Computed values

V₄Fe₅Zn [#123] by r2SCAN -> mean Bader effective charge Q_B of V 0.83 e, mean Bader effective charge Q_B of Fe -0.63 e, mean Bader effective charge Q_B of Zn -0.17 e
C15 GdRh₂ by r2SCAN -> E_form -0.74 eV per atom; vs measured: formation enthalpy = -196.2 kJ/mol, or -0.6778 eV/atom (powder, direct synthesis calorimetry)